We ran DFT (PBEsol) on Cd2Hg2SSe3 [Pm] and found that its cell volume per atom is 27.6 Å^3/atom.
When SrLaAuSTe2 [Cmcm] ((001) biaxial strain, ε = +0.8%) is calculated with DFT (PBEsol), the cell volume per atom is 28.2 Å^3/atom.
When BiScO3 [R3c] is calculated with hybrid DFT (HSE06), the cell volume per atom is 13.9 Å^3/atom. When BiScO3 (C2) is measured, the volume is 13.73 Å³/atom (diffraction).
When BeCN2 [I-4m2] (+2% [001] uniaxial strain) is calculated with DFT (r2SCAN), the cell volume per atom is 9.5 Å^3/atom.
We ran DFT (LDA) on La2PbSnO6 [R-3] and found that its cell volume per atom is 15.4 Å^3/atom.
We ran DFT (PBEsol) on K2SeS [P63mc] ((0001) biaxial strain, ε = +4.5%) and found that its cell volume per atom is 32.7 Å^3/atom.
When YAgSe2 [C2/m] is calculated with DFT (r2SCAN), the cell volume per atom is 26.2 Å^3/atom.
When Cu10InSn [C2/m] (-2.4% biaxial strain in the (010) plane) is calculated with PET-MAD-S 1.6 (machine-learned potential), the cell volume per atom is 12.9 Å^3/atom.